{"formula": "Tl2BiSbTe4", "sg": "#12", "xc": "PBEsol", "remark": "doubtful: it includes the strain energy of another functional's geometry", "energy of formation [eV per atom]": -0.22}
{"formula": "HfZrTi2Se8", "sg": "#21", "case": "(010) in-plane biaxial strain of -2.25%", "xc": "PET-OMat-S+D3(BJ) (machine-learned potential)", "energy relative to the unstrained cell [meV/atom]": 16.32, "mean in-plane stress, positive in tension [GPa]": -5.257}
{"formula": "TiNbCu2", "sg": "#25", "case": "under an applied pressure of 4 GPa", "xc": "r²SCAN", "calculated band gap [eV]": 0.00}
{"formula": "GaSe", "case": "two-dimensional (2D) nanosheet, under an in-plane biaxial strain of -2%", "xc": "revPBE", "calculated smallest direct gap [eV]": 2.816}
{"formula": "LiAgCl3", "sg": "#161", "xc": "PET-MAD-S 1.6 (machine-learned potential)", "remark": "without LO-TO splitting", "top optical phonon [cm⁻¹]": 248}
{"formula": "Pb3GeSn2", "sg": "#44", "xc": "MS2", "energy of formation [eV per atom]": 0.24}
{"formula": "wurtzite InAs", "sg": "P63mc", "case": "+2.25% shear strain between [1-100] and [11-20]", "experiment": "InAs (P63mc): highest zone-centre phonon = 217.2 cm⁻¹ (nanostructure, 78 K, Raman scattering)", "xc": "GFN1-xTB (tight binding)", "remark": "without LO-TO splitting", "top optical phonon [cm⁻¹]": 232}
{"formula": "Li2TaNbO6", "sg": "P4mm", "xc": "GW (G0W0 from PBEsol)", "calculated smallest direct gap [eV]": 4.421}
{"formula": "MnCr2O4", "sg": "#109", "xc": "PBE", "mean electron mass [electron masses]": 1.21}
{"formula": "InGaNAs", "sg": "R3m", "xc": "PET-OMat-S (machine-learned potential)", "bulk modulus [GPa]": 75}
{"formula": "HfSSe", "sg": "#156", "case": "-1.5% [1-100] uniaxial strain", "xc": "PBE+D3(BJ)", "remark": "without LO-TO splitting", "top optical phonon [cm⁻¹]": 308}
{"formula": "ordered MoS1.75Se0.25", "sg": "#8", "case": "+1.5% [010] uniaxial strain", "xc": "PBE+D3(BJ)", "volume [Å³ per atom]": 17.7}
{"formula": "HgZn3S3Se", "sg": "#156", "xc": "PBEsol", "calculated smallest direct gap [eV]": 0.707}
{"formula": "ordered PtS0.5Se1.5", "sg": "#2", "xc": "r²SCAN+rVV10", "density of states within about 0.4 eV of the Fermi level [states/eV per atom]": 0.182}
{"formula": "LaInSc2O6", "sg": "#146", "xc": "RPBE", "volume [Å³ per atom]": 15.0}
{"formula": "LaTiAsO6", "sg": "#149", "xc": "SevenNet-l3i5 (machine-learned potential)", "energy of formation [eV per atom]": -2.54}